When Cs2TeCl6 (Fm-3m) is measured, the optical gap is 2.51 eV (powder, optical absorption edge). HSEsol predicts that vacancy-ordered double perovskite Cs<sub>2</sub>TeCl<sub>6</sub> (space group Fm-3m, #225) has a calculated E<sub>gap</sub> of 3.39 eV. DFT-r2SCAN predicts that Rh<sub>5</sub>B<sub>2</sub> (space group C2/m, #12) has a calculated E<sub>gap</sub> of 0.00 eV. r2SCANh gives CsNO<sub>2</sub> (space group Amm2, #38) a calculated E<sub>gap</sub> of 3.84 eV. an optimally tuned hybrid with spin-orbit coupling predicts that CsRbLu<sub>2</sub>O<sub>4</sub> (space group P-6m2, #187) has a calculated E<sub>gap</sub> of 5.07 eV. r2SCAN+D4 gives ordered AuBr<sub>0.5</sub>Cl<sub>0.5</sub> (space group I4<sub>1</sub>md, #109) a calculated E<sub>gap</sub> of 2.06 eV. DFT-r2SCAN gives K<sub>3</sub>BP<sub>2</sub> (space group C2/c, #15) a calculated E<sub>gap</sub> of 2.14 eV. rev-vdW-DF2 gives LiErS2 (space group P-3m1) (remark: 4f levels left out) a calculated E<sub>gap</sub> of 1.88 eV. DFT-HSE06 gives BiTeF (space group R-3m, #166) a calculated E<sub>gap</sub> of 1.73 eV. DFT-HSE06 gives K<sub>2</sub>Ag<sub>4</sub>Se<sub>3</sub> (space group C2/m, #12) a calculated E<sub>gap</sub> of 0.63 eV. DFT-HSE06 gives HfZr2Rh3Bi3 (space group Imm2) a calculated E<sub>gap</sub> of 1.32 eV. DFT-HSE06 gives GeSi<sub>2</sub>O<sub>6</sub> (space group C2, #5) a calculated E<sub>gap</sub> of 6.76 eV. DFT-r2SCAN gives CsLuSe<sub>2</sub> (space group P6<sub>3</sub>/mmc, #194) a calculated E<sub>gap</sub> of 2.26 eV.